Simulation summary

Experiment gives Ti (P63/mmc) at ambient pressure a volume of 17.64 Å³/atom (diffraction).
Task: estimate the GFN1-xTB (tight binding) result for Ti (space group P6/mmm) (at 6 GPa).
Answer: volume 17.5 Å³ per atom

Q: What does PBE give for TaSiCSn (space group Pmm2) (at 10 GPa)?
A: The density of states within about 0.2 eV of the Fermi level is 0.486 states/eV per atom and the mean Fermi velocity is 4.199 10⁵ m/s.

Q: What does PBE give for Dy2Mn6P5 (space group I4/mmm)?
A: The volume is 14.1 Å³ per atom.

When Ga0.25Al0.75N (alloy, wurtzite, P63mc) is measured, the band gap is 5.25 eV (film, 300 K, deep-UV photoluminescence).
Q: What does revPBE give for cubic ordered Ga0.25Al0.75N (space group P-43m, no. 215) (-1% biaxial strain parallel to (001))?
A: The calculated smallest direct gap is 3.462 eV.

Experimentally, NaBr (Fm-3m) has a = 5.96 Å (cubic, single crystal) and a density of 3.2 g/cm³ (cubic, 298 K).
Task: estimate the r2SCAN result for rock-salt NaBr (space group Fm-3m).
Answer: lattice constant a 5.932 Å, density 3.274 g/cm³, mean distance to the nearest neighbour 2.966 Å, shortest distance from Na to its first shell of neighbours 2.966 Å and longest distance from Na to its first shell of neighbours 2.966 Å

Task: estimate the MACE-MPA-0 (machine-learned potential) result for tetragonal In2ScAlO6 (space group P4/mmm, no. 123) (remark: without LO-TO splitting).
Answer: top optical phonon 742 cm⁻¹

Q: What does SevenNet-l3i5 (machine-learned potential) give for Ga2YBN4 (space group Pm) (remark: without LO-TO splitting)?
A: The top optical phonon is 1020 cm⁻¹.

Q: What does PET-OMat-S (machine-learned potential) give for tetragonal TiCoCuAg (space group P4mm, no. 99)?
A: The bulk modulus is 125 GPa.

Task: estimate the LDA result for Li4InVO6 (space group Cm) (remark: doubtful).
Answer: hole mass (harmonic mean over directions) 2.308 m_e

As measured, SnS2 (P-3m1) has a band gap of 2.17 eV.
Task: estimate the GW (G0W0 from PBE) result for 2H-SnS2 (space group P-3m1).
Answer: calculated band gap 1.98 eV

Task: estimate the PET-OMAD-S (machine-learned potential) result for monoclinic ZrSiC2 (space group Pm, no. 6).
Answer: volume 12.4 Å³ per atom

Task: estimate the r2SCAN result for trigonal Al2NCl (space group P3m1, no. 156) (remark: doubtful).
Answer: density of states within about 0.4 eV of the Fermi level 0.092 states/eV per atom

Q: What does PBEsol give for a two-dimensional (2D) nanosheet of Sn3MgO4 (+0.75% in-plane biaxial strain) (remark: doubtful)?
A: The ionization potential is 4.71 eV.

Task: estimate the GFN1-xTB (tight binding) result for rhombohedral IrCo3Si4 (space group R3, no. 146) (-2% biaxial strain parallel to (0001)).
Answer: volume 12.1 Å³ per atom

Q: What does rev-vdW-DF2 give for MoVTi2Se8 (space group P2/m)?
A: The density of states within about 0.4 eV of the Fermi level is 0.594 states/eV per atom, the spin polarisation near the Fermi level is 10.62 % and the largest spin moment on one atom is 0.601 μB.

Task: estimate the LDA result for monoclinic NiSbTe4 (space group P2/m, no. 10) (+0.8% biaxial strain parallel to (010)).
Answer: volume 26.2 Å³ per atom

Task: estimate the PBEsol result for orthorhombic ZnCdSi (space group Fmmm, no. 69).
Answer: energy of formation 0.29 eV per atom

Experimentally, LiNbO3 (R3c) has a formation enthalpy of -1338 kJ/mol.
Task: estimate the PBEsol result for LiNbO3 (space group C2/m).
Answer: energy of formation -2.61 eV per atom

Task: estimate the PBEsol result for wurtzite CdS (space group P6_3mc, no. 186) (-2.4% biaxial strain parallel to (11-20)).
Answer: lowest optical phonon at the zone centre (negative if imaginary) 37.80 cm⁻¹

In the lab, InSb (zincblende, F-43m) at ambient pressure shows a band gap of 0.18 eV (298 K).
Task: estimate the rSCAN result for wurtzite InSb (space group P6_3mc, no. 186) (at 0.5 GPa) (remark: doubtful: the gap is so narrow that the bands may be crossed or inverted).
Answer: calculated band gap 0.12 eV

In the lab, unstrained BaNi2As2 (ThCr2Si2-type tetragonal, I4/mmm) shows a = 4.147, c = 11.619 Å (300 K).
Task: estimate the PBEsol result for ThCr2Si2-type BaNi2As2 (+2.4% strain applied along the [110] axis).
Answer: lattice constant a 4.104 Å, lattice constant c 11.51 Å, density 6.934 g/cm³, mean distance to the nearest neighbour 2.541 Å, shortest distance from Ni to its first shell of neighbours 2.337 Å and longest distance from Ni to its first shell of neighbours 2.337 Å

Task: estimate the PBEsol result for rhombohedral LaWAs3 (space group R-3c, no. 167).
Answer: energy of formation -0.36 eV per atom

Task: estimate the r2SCAN result for orthorhombic ordered Cd0.2Hg0.4Zn0.4S (space group Imm2, no. 44) (+0.75% biaxial strain parallel to (010)).
Answer: volume 23.3 Å³ per atom

Q: What does GLLB-SC give for monoclinic ordered Ge0.25Si0.75O2 (space group C2/m, no. 12)?
A: The mean electron mass is 0.50 electron masses.